First-principles data

Within DFT (PBEsol), Li4NbO4 (space group I4/m) (biaxially strained by +1% in the (001) plane) is found to have an energy relative to the unstrained structure of 0.871 meV/atom and a direction-averaged in-plane stress σip (positive for tension) of 1.406 GPa.

Within DFT (PBE), a two-dimensional crystal of SnSb2Te4 is found to have an E_vac − E_CBM of 4.33 eV.

Within MACE-MPA-0 (machine-learned potential), Sr2NbTiO6 (space group P4/mmm) is found to have a B0 of 168 GPa.

Pt3Li3ZnSn (space group Pmm2) was studied in PET-OMat-S (machine-learned potential), where its volume per atom equals 15.3 Å³ per atom.

Ni2AsBr (space group P-4m2) was studied in DFT (PBEsol), where its volume per atom equals 17.8 Å³ per atom.

Within revPBE, GaAlNAs (space group Pmm2) is found to have a DOS(EF) of 0.171 states/eV per atom and a ⟨vF⟩ of 4.047 10⁵ m/s.

Ti2IrNiSi2 (space group Pmn2_1) (biaxially strained by -1.5% in the (100) plane) was studied in DFT (r2SCAN), where its length of lattice vector a equals 3.791 Å, its unit-cell parameter b equals 6.125 Å, its c equals 7.024 Å, its volumetric mass density equals 8.203 g/cc, its mean nearest-neighbor separation equals 2.418 Å and its shortest center-to-vertex distance in the Ir coordination polyhedron equals 2.344 Å.

Within PET-OMAD-S (machine-learned potential), Al4N3P (space group P-43m) is found to have a calculated Vickers hardness (empirical relation) of 10.90 GPa, a polycrystalline longitudinal elastic wave velocity vl of 9.247 km/s, a vt (polycrystal) of 4.932 km/s and a Debye temperature from elastic wave velocities of 704.0 K.

Within DFT (PBEsol), Co5Pd (space group Amm2) is found to have a volume per atom of 11.2 Å³ per atom.

MgHgZn2S4 (space group P3m1) (P3m1 order with 30% unlike pairs) was studied in DFT (PBE), where its E_f equals -0.77 eV per atom.

Within PBE+D3(BJ), AuVO2 (space group R-3m) ([0001] axis strained by +2.25%, remaining dimensions unchanged) is found to have a magnetization M of 0.25 Bohr magnetons per atom.

Within DFT (PBE), Sn2GeSeTe2 (space group P-3m1) (biaxially strained by -0.5% in the (10-10) plane) is found to have an energy relative to the unstrained structure of 0.466 meV/atom and a direction-averaged in-plane stress σip (positive for tension) of -0.434 GPa.

Within PBE+U, Lu2MnO4 (space group P4/ncc) is found to have a volume per atom of 13.1 Å³ per atom.

Ga3AlP3Sb (space group Pmm2) (on the lattice of Ga3AlAs3Sb) was studied in DFT (LDA) (remark: doubtful: the gap is so narrow that the bands may be inverted), where its orientationally averaged effective hole mass (harmonic average) equals 0.089 m_0.

WMoO6 (space group C2/m) was studied in DFT (PBEsol) (remark: doubtful: the gap is so narrow that the bands may be inverted), where its orientationally averaged effective hole mass (harmonic average) equals 1.819 m_0.

ordered Hf0.75Ti0.25C (space group Pm-3m) was studied in MACE-MPA-0 (machine-learned potential), where its B0 equals 268 GPa.

Within DFT (PBE), GeTi3O8 (space group P-4m2) is found to have a calculated electronic band gap of 2.04 eV.

LaLuAl2O6 (space group R32) was studied in DFT (PBEsol), where its volumetric mass density equals 7.462 g/cc, its mean nearest-neighbor separation equals 1.971 Å, its length of lattice vector a equals 5.285 Å, its c equals 12.80 Å and its avg. NN distance at the Lu site (3 neighbors) equals 2.199 Å.

ordered Ge0.25Si0.75 (space group Pmn2_1) was studied in SevenNet-l3i5 (machine-learned potential), where its volume per atom equals 21.2 Å³ per atom.

AuGaTe2 (space group P3m1) was studied in DFT (PBE), where its E_f equals -0.16 eV per atom.

RuCoSi4 (space group P4/mmm) was studied in DFT (r2SCAN), where its lowest optical-branch frequency at the BZ center (negative for an imaginary mode) equals 147.2 cm^-1.

lanarkite-type dilead molybdate (+2% uniaxial strain parallel to [010]) was studied in HSE06@PBE, where its calculated electronic band gap equals 4.05 eV. When unstrained Pb2MoO5 (C2/m) is measured, the band gap is 4.25 eV (single crystal, optical absorption edge).

β-zirconium monosilicide (space group Cmcm) (biaxially strained by -2.25% in the (010) plane) was studied in DFT (PBEsol), where its calculated electronic band gap equals 0.00 eV. In experiments on unstrained ZrSi (phase not stated), the band gap is 0 eV (metallic, no gap).

Within DFT (PBEsol), sodium octafluoroprotactinate(V) (Na3PaF8) (space group I4/mmm) (+2.4% uniaxial strain parallel to [001]) is found to have a lowest optical-branch frequency at the BZ center (negative for an imaginary mode) of 41.84 cm^-1, an ε∞ (isotropic average) of 2.253, a long-wavelength refractive index n∞ averaged over polarisation directions of 1.501 and a birefringence (ne − no) of -0.011.

Within DFT (LDA), diamond cubic Si (space group Fd-3m) (remark: without LO-TO splitting) is found to have a highest phonon wavenumber at q = 0 (without LO–TO splitting) of 520 cm^-1. Experimentally, it has a highest zone-centre phonon of 520 cm⁻¹ (Raman scattering).

In2NSb (space group P3m1) was studied in DFT (LDA), where its electronic density of states near the Fermi level (within about 0.2 eV) equals 0.369 states/eV per atom and its ⟨vF⟩ equals 4.847 10⁵ m/s.

molybdenum phosphide (MoP) (space group P6_3/mmc) ([1-100] axis strained by +3%, remaining dimensions unchanged) was studied in PET-OMAD-S (machine-learned potential), where its energy relative to the unstrained structure equals 11.09 meV/atom and its σ (uniaxial, tension positive) equals 8.180 GPa.

Within PW91, a sheet of GaSe is found to have an electron effective mass of 0.16 m_0.

PZT 50/50 (Pb2ZrTiO6) (space group P4mm) was studied in DFT (PBE), where its E_f equals -2.39 eV per atom.

Within PBE+D4, Ga2InAlP4 (space group P3m1) (P3m1-type order, 30% pairs of dissimilar atoms) (remark: doubtful: it includes the strain energy of another functional's geometry) is found to have an E_f of -0.40 eV per atom.

Bi2Te (space group P-3m1) (biaxially strained by +0.75% in the (0001) plane) was studied in SevenNet-l3i5 (machine-learned potential), where its volume per atom equals 36.1 Å³ per atom.

Ba2YTaF12 (space group C222) (+1% uniaxial strain parallel to [010]) was studied in PET-OMat-S (machine-learned potential), where its volume per atom equals 16.1 Å³ per atom.